{"formula": "HfScN", "sg": "P-6m2, No. 187", "case": "at 7.5 GPa", "xc": "PET-MAD-S 1.6 (machine-learned potential)", "atomic volume [Å3/atom]": 14.5}
{"formula": "CoIr9Ru2", "sg": "P4/mmm, No. 123", "case": "under biaxial strain of +1.2% in the (001) plane", "xc": "MS1", "remark": "doubtful", "total magnetic moment per atom [μB/atom]": 0.14}
{"formula": "Zr4TiC4", "sg": "I4/m", "xc": "PET-OMat-S (machine-learned potential)", "frequency of the lowest Γ-point optical mode (negative values denote imaginary frequencies) [cm^-1]": 204.5}
{"formula": "AgCoLa2", "sg": "P2_1/m, No. 11", "case": "[010] axis strained uniaxially by +1.5%", "xc": "PET-OMat-S (machine-learned potential)", "remark": "doubtful: it relaxed to a cell whose proportions differ from the given one's by over 8%", "elastic strain energy [meV per atom]": 0.125, "uniaxial normal stress (compression negative) [GPa]": 0.077}
{"formula": "In2AuNi3", "sg": "P6/mmm, No. 191", "xc": "r2SCAN meta-GGA", "formation energy [eV per atom]": -0.05}
{"formula": "ZnCdSSe", "sg": "R3m, No. 160", "xc": "DFT (PBEsol)", "frequency of the lowest Γ-point optical mode (negative values denote imaginary frequencies) [cm^-1]": 46.14}
{"formula": "InAl3N2As2", "sg": "Cmm2", "xc": "BEEF-vdW", "near-Fermi-level density of states (DOS, window half-width ≈ 0.2 eV) [states/eV per atom]": 0.248}
{"formula": "H5NCl2", "sg": "Imm2, No. 44", "xc": "DFT-LDA", "remark": "without LO-TO splitting", "ω_max(Γ) [cm^-1]": 3074}
{"formula": "MgYRh2Sn2", "sg": "P-3m1", "case": "on the lattice of MgYRh2Ge2", "xc": "r2SCAN meta-GGA", "mean nearest-neighbor separation [Å]": 2.641, "average distance from the Sn site to its 4 nearest neighbors [Å]": 2.587}
{"formula": "LiNaCsSb", "sg": "P2_1/m, No. 11", "xc": "DFT (PBEsol)", "remark": "doubtful", "static dielectric constant κ": 12.1}
{"formula": "Ni2Fe7", "sg": "P-3m1, No. 164", "xc": "HISS", "calculated VBM–CBM gap [eV]": 0.00}
{"formula": "MgPb4S5", "sg": "I4, No. 79", "xc": "HSE06 hybrid DFT", "calculated minimum direct band gap [eV]": 1.750, "harmonic average of the effective mass of holes over crystal directions [mₑ]": 0.321}
{"formula": "InCuAl2O4", "sg": "P-6m2", "case": "-0.75% uniaxial strain along [11-20]", "xc": "PET-MAD-S 1.6 (machine-learned potential)", "elastic strain energy [meV per atom]": 0.524, "uniaxial normal stress (compression negative) [GPa]": -2.134}
{"formula": "Ba2TiNbO6", "sg": "P4/mmm", "case": "+3.38% shear strain between [100] and [001]", "xc": "MACE-MPA-0 (machine-learned potential)", "elastic strain energy [meV per atom]": 4.195, "stress in shear [GPa]": 2.892}
{"formula": "CH7N7O4", "sg": "Pc, No. 7", "case": "+1.5% equibiaxial strain in (001), other strain components zero", "xc": "r2SCAN+D3(BJ)", "remark": "doubtful", "harmonic average of the effective mass of holes over crystal directions [mₑ]": 5.108}
{"formula": "BiKSe2", "sg": "P4/mbm, No. 127", "xc": "r2SCAN meta-GGA", "atomic volume [Å3/atom]": 29.9, "observed": "BiKSe2 (R-3m): volume = 30.22 Å³/atom (298 K, diffraction)"}
{"formula": "CoIr2Ge4", "sg": "C2/m", "xc": "r2SCAN meta-GGA", "a-axis length [Å]": 12.41, "cell parameter along the b axis [Å]": 3.007, "unit-cell parameter c [Å]": 6.290, "density [g/cm³]": 11.46, "mean nearest-neighbor separation [Å]": 2.431, "conventional-cell β [degrees]": 115.0}
{"formula": "Y3Ru2In", "sg": "P4/mmm", "case": "+1% uniaxial strain along [100]", "xc": "r2SCAN meta-GGA", "near-Fermi-level density of states (DOS, window half-width ≈ 0.2 eV) [states/eV per atom]": 0.506, "elastic strain energy [meV per atom]": 0.795, "uniaxial normal stress (compression negative) [GPa]": 1.166}
{"formula": "GaTlF6", "sg": "R-3, No. 148", "case": "under biaxial strain of -1.5% in the (0001) plane", "xc": "HSE06 hybrid DFT", "out-of-plane strain normal to (0001) [%]": 0.960}
{"formula": "Al4InSb2As3", "sg": "I-4m2, No. 119", "xc": "r2SCAN meta-GGA", "bulk modulus B0 [GPa]": 63}
{"formula": "NiAgCu3", "sg": "Cm", "xc": "r2SCAN meta-GGA", "remark": "doubtful: it includes the strain energy of another functional's geometry", "formation energy [eV per atom]": 0.12}
{"formula": "Y3Ca3As2PS3", "sg": "Cm, No. 8", "xc": "r2SCAN meta-GGA", "harmonic average of the effective mass of holes over crystal directions [mₑ]": 0.432}
{"formula": "MnAg2MgO4", "sg": "P2/m, No. 10", "case": "under biaxial strain of -1.5% in the (001) plane", "xc": "HSE06 hybrid DFT", "maximum distance from Ag to its first-shell neighbors [Å]": 2.093, "out-of-plane strain normal to (001) [%]": 0.542}
{"formula": "Ti2V", "sg": "Fd-3m, No. 227", "xc": "DFT (PBEsol)", "atomic volume [Å3/atom]": 15.7}